Computed values

La3Te4 (I-43d) by PBEsol + SOC => electrical resistivity at 300 K 190.0 micro-ohm cm [experimental value: resistivity 360 μΩ cm (polycrystal, 295 K, PPMS transport measurement)]